DFT results

crystal; symmetry; system; observed; functional; result
CdI2-type platinum diselenide; -; -; a = 3.728, c = 5.081 Å (1T), density = 9.53 g/cm³; PBE+D3(BJ); "length of lattice vector a 3.772 angstrom; lattice constant c 4.817 angstrom; volumetric mass density 9.877 g/cc; average nearest-neighbor distance 2.526 angstrom; shortest Se–neighbor distance in the first coordination shell 2.526 angstrom; longest center-to-vertex distance in the Se coordination polyhedron 2.526 angstrom"
AlLuSc2O6; #187; -; -; PBEsol; "length of lattice vector a 3.422 angstrom; lattice constant c 11.73 angstrom; volumetric mass density 5.412 g/cc; average nearest-neighbor distance 2.007 angstrom; shortest Al–neighbor distance in the first coordination shell 1.804 angstrom; longest center-to-vertex distance in the Al coordination polyhedron 1.976 angstrom"
Al2Y3; #136; -1.2% uniaxial strain along [001]; "unstrained Al2Y3 (P42/mnm): a = 8.239, c = 7.648 Å; unstrained Al2Y3 (phase not stated): density = 4.101 g/cm³ (X-ray density)"; PBE; "length of lattice vector a 8.272 angstrom; lattice constant c 7.539 angstrom; volumetric mass density 4.129 g/cc; average nearest-neighbor distance 3.011 angstrom; shortest Y–neighbor distance in the first coordination shell 3.065 angstrom; longest center-to-vertex distance in the Y coordination polyhedron 3.928 angstrom"
CuYOS; #25; -; -; PBEsol; "length of lattice vector a 3.818 angstrom; b 4.233 angstrom; lattice constant c 4.099 angstrom; volumetric mass density 5.026 g/cc; average nearest-neighbor distance 2.157 angstrom; shortest S–neighbor distance in the first coordination shell 2.320 angstrom"
ferrite (iron); -; -; a = 2.866 Å (bcc, polycrystal, 298 K, high-purity vacuum-melted iron), density = 7.88 g/cm³ (α (bcc), 293 K); PBE; "length of lattice vector a 2.833 angstrom; volumetric mass density 8.153 g/cc; average nearest-neighbor distance 2.454 angstrom"
Ni8YEuMg2; #160; -; -; PBE+U; "length of lattice vector a 4.974 angstrom; lattice constant c 24.37 angstrom"
Pb4Co6Li; #166; -; -; PBE; "length of lattice vector a 5.566 angstrom; lattice constant c 20.66 angstrom"
Ti2GeO; #65; -; -; PBEsol; "length of lattice vector a 5.456 angstrom; b 7.312 angstrom; lattice constant c 2.815 angstrom; volumetric mass density 5.451 g/cc; average nearest-neighbor distance 2.152 angstrom"
MoWO6; #123; at 7.5 GPa; -; PBE; "length of lattice vector a 3.780 angstrom; lattice constant c 7.560 angstrom; volumetric mass density 5.776 g/cc; average nearest-neighbor distance 1.888 angstrom; shortest Mo–neighbor distance in the first coordination shell 1.885 angstrom; longest center-to-vertex distance in the Mo coordination polyhedron 1.890 angstrom"
Na2Rb3Br5; #139; at 6 GPa; -; PBE; "length of lattice vector a 4.374 angstrom; lattice constant c 30.52 angstrom; volumetric mass density 3.993 g/cc; average nearest-neighbor distance 2.973 angstrom; shortest Na–neighbor distance in the first coordination shell 2.812 angstrom; longest center-to-vertex distance in the Na coordination polyhedron 3.098 angstrom"
Td-tungsten ditelluride; -; -2.4% biaxial strain in the (001) plane; "WTe2 (Td orthorhombic, Pmn21): a = 6.282, c = 14.07 Å (300 K, powder XRD, on the paper's own axes); unstrained WTe2 (Pmn21): density = 9.4 g/cm³"; r²SCAN+D3(BJ); "length of lattice vector a 3.418 angstrom; b 6.122 angstrom; lattice constant c 14.53 angstrom; volumetric mass density 9.591 g/cc; average nearest-neighbor distance 2.729 angstrom; shortest Te–neighbor distance in the first coordination shell 2.702 angstrom"
ZnSiN2 (zinc silicon nitride); #156; -1% uniaxial strain along [0001]; -; PBE; "length of lattice vector a 3.082 angstrom; lattice constant c 5.213 angstrom; volumetric mass density 4.704 g/cc; average nearest-neighbor distance 1.792 angstrom; shortest Si–neighbor distance in the first coordination shell 1.661 angstrom; longest center-to-vertex distance in the Si coordination polyhedron 1.661 angstrom"
Si8C3Ge5; #6; at 8 GPa; -; r2SCAN; "length of lattice vector a 5.858 angstrom; b 3.571 angstrom; lattice constant c 12.28 angstrom; volumetric mass density 4.033 g/cc; average nearest-neighbor distance 2.075 angstrom; shortest C–neighbor distance in the first coordination shell 1.873 angstrom"
GdGa; Cmcm; -0.5% biaxial strain in the (001) plane; GdGa (Cmcm): a = 4.339, b = 11.01, c = 4.106 Å (on the paper's own axes); PBEsol; "length of lattice vector a 4.238 angstrom; b 10.85 angstrom; lattice constant c 4.100 angstrom; volumetric mass density 8.000 g/cc; average nearest-neighbor distance 2.813 angstrom; shortest Gd–neighbor distance in the first coordination shell 3.043 angstrom"
In4P3As; #38; -1% uniaxial strain along [001]; -; PBEsol; "length of lattice vector a 4.211 angstrom; b 8.420 angstrom; lattice constant c 11.73 angstrom; volumetric mass density 5.006 g/cc; average nearest-neighbor distance 2.554 angstrom; shortest As–neighbor distance in the first coordination shell 2.600 angstrom"
Y3Si6N11; #100; -; -; PBE; "length of lattice vector a 9.960 angstrom; lattice constant c 4.888 angstrom; volumetric mass density 4.036 g/cc; average nearest-neighbor distance 1.822 angstrom; shortest N–neighbor distance in the first coordination shell 1.686 angstrom; longest center-to-vertex distance in the N coordination polyhedron 1.766 angstrom"
AlGaO3; #146; +2% biaxial strain in the (0001) plane; -; PBEsol; "length of lattice vector a 5.011 angstrom; lattice constant c 13.68 angstrom; volumetric mass density 4.848 g/cc; average nearest-neighbor distance 1.903 angstrom; shortest Al–neighbor distance in the first coordination shell 1.875 angstrom; longest center-to-vertex distance in the Al coordination polyhedron 2.028 angstrom"
GeSi3C3Sn; #5; +3% biaxial strain in the (001) plane; -; PBEsol; "length of lattice vector a 10.95 angstrom; b 4.932 angstrom; lattice constant c 9.441 angstrom; volumetric mass density 4.498 g/cc; average nearest-neighbor distance 2.011 angstrom; shortest Sn–neighbor distance in the first coordination shell 2.207 angstrom"
Pb2HfTiO6; I4mm; -; -; PBEsol; "length of lattice vector a 5.669 angstrom; lattice constant c 8.212 angstrom; volumetric mass density 9.270 g/cc; average nearest-neighbor distance 2.059 angstrom"
InGaAsSb; R3m; -; -; LDA; "length of lattice vector a 4.268 angstrom; lattice constant c 21.16 angstrom; volumetric mass density 5.688 g/cc; average nearest-neighbor distance 2.585 angstrom; shortest In–neighbor distance in the first coordination shell 2.605 angstrom; longest center-to-vertex distance in the In coordination polyhedron 2.717 angstrom"
Mn2Nb2TaSc; #44; -2% biaxial strain in the (001) plane; -; PBEsol; "length of lattice vector a 4.993 angstrom; b 5.275 angstrom; lattice constant c 7.129 angstrom; volumetric mass density 9.224 g/cc; average nearest-neighbor distance 2.647 angstrom; shortest Nb–neighbor distance in the first coordination shell 2.541 angstrom"
GaInN2; #59; -; -; PBEsol; "length of lattice vector a 3.475 angstrom; b 4.826 angstrom; lattice constant c 6.152 angstrom; volumetric mass density 6.843 g/cc; average nearest-neighbor distance 1.980 angstrom"
NiMn2MgB2; #181; -; -; PBE; "length of lattice vector a 4.996 angstrom; lattice constant c 8.986 angstrom"
SnSi3C4; #38; -; -; PBEsol; "length of lattice vector a 3.199 angstrom; b 6.418 angstrom; lattice constant c 9.074 angstrom; volumetric mass density 4.474 g/cc; average nearest-neighbor distance 1.915 angstrom"